First-principles data

scandium orthoaluminate (C2/m, no. 12), -0.75% biaxial strain in the (001) plane by DFT-LDA -> V/N 10.0 Å³/atom; vs experiment: unstrained ScAlO3 (Pnma): volume 9.30 Å³/atom (diffraction)
ordered CdS<sub>0.5</sub>Se<sub>0.5</sub> (P3m1, no. 156) by PBEsol+D3(BJ) -> V/N 25.7 Å³/atom
TaNiSi<sub>2</sub> (I4/mmm, no. 139) by PET-OMat-S (machine-learned potential) -> C<sub>44</sub> 33.13 GPa, Poisson's ratio (Voigt–Reuss–Hill average) 0.389
rock-salt PbTe (Fm-3m) by HSE -> calculated lowest direct bandgap 1.098 eV; vs experiment: smallest direct gap 0.32 eV (rocksalt, 300 K, direct)
TiPd<sub>4</sub>AlI<sub>2</sub> (Imm2, no. 44), +1.2% biaxial strain in the (001) plane by DFT-LDA -> calculated band gap 0.00 eV
ZnGeO<sub>2</sub> (P4/nmm, no. 129) by DFT-LDA -> V/N 12.0 Å³/atom
RuAl<sub>2</sub>Co (Fm-3m, no. 225), at 20 GPa by r²SCAN -> electronic density of states near the Fermi level (within about 0.2 eV) 0.335 states/eV per atom, average Fermi velocity 6.646 10⁵ m/s
HfZrTi2Se8 (Pmm2), +1% biaxial strain in the (001) plane by GGA-PBEsol -> ΔE vs. the undeformed cell 2.719 meV per atom, average in-plane stress (tensile positive) 1.890 GPa